DFT results

Compound & Space group & Method & Remark & Mean atomic volume [A^3/atom] & measured \\
\hline
sulphur (S) & P3₂21, trigonal & rVV10 & doubtful: it relaxed to a cell whose proportions differ from the given one's by over 8% & 24.1 & S (Fddd): volume = 25.76 Å³/atom (298 K, diffraction) \\